{"compound": "rock-salt SrSe", "space_group": "Fm-3m", "method": "PET-OMAD-S (machine-learned potential)", "bulk modulus [GPa]": 40, "experimental value": "bulk modulus 45.2 GPa (powder)"}
{"compound": "monoclinic NaMnO2", "space_group": "C2/m, monoclinic", "system": "keeping the NaNiO2 lattice", "method": "PBE", "bulk modulus [GPa]": 141}
{"compound": "monoclinic Li2YBiS4", "space_group": "C2/m, monoclinic", "method": "revPBE", "bulk modulus [GPa]": 42}
{"compound": "Ni", "method": "r²SCAN", "bulk modulus [GPa]": 213, "experimental value": "bulk modulus 190.3 GPa (mean of published measurements)"}
{"compound": "cubic InN", "method": "MACE-MPA-0 (machine-learned potential)", "bulk modulus [GPa]": 112, "experimental value": "InN (P63mc): bulk modulus 126 GPa (powder)"}
{"compound": "rhombohedral AlCl3", "space_group": "R-3c, rhombohedral", "method": "PET-OMat-S+D3(BJ) (machine-learned potential)", "bulk modulus [GPa]": 44}
{"compound": "tetragonal CuAl3", "space_group": "P4/mmm, tetragonal", "method": "LDA", "bulk modulus [GPa]": 101}
{"compound": "tetragonal Co2FeMg", "space_group": "P4/mmm, tetragonal", "method": "MACE-MPA-0 (machine-learned potential)", "bulk modulus [GPa]": 128}
{"compound": "cubic Co", "space_group": "Im-3m, cubic", "method": "MEAM (force field)", "remark": "doubtful: the cell is unstable against strain in DFT", "bulk modulus [GPa]": 197, "experimental value": "Co (P63/mmc): bulk modulus 181.5 GPa"}
{"compound": "TiTaSi2", "space_group": "P4/mmm", "method": "PET-OMat-S (machine-learned potential)", "bulk modulus [GPa]": 133}
{"compound": "CuPt-ordered In2AsSb", "method": "r²SCAN", "bulk modulus [GPa]": 49}
{"compound": "cubic Sr2TiReO6", "space_group": "Fm-3m, cubic", "method": "MACE-MPA-0 (machine-learned potential)", "bulk modulus [GPa]": 170}
{"compound": "rhombohedral Ga2TeSe", "space_group": "R3m, rhombohedral", "method": "LDA", "bulk modulus [GPa]": 30}
{"compound": "D019 Mg3Sn", "method": "PET-OMat-S (machine-learned potential)", "bulk modulus [GPa]": 42}
{"compound": "Cu", "space_group": "Fm-3m", "method": "PBE", "bulk modulus [GPa]": 147, "experimental value": "bulk modulus 140 GPa (cold-drawn)"}
{"compound": "trigonal Ga5Al3Se8", "space_group": "P3m1, trigonal", "method": "PBE+D3(BJ)", "bulk modulus [GPa]": 31}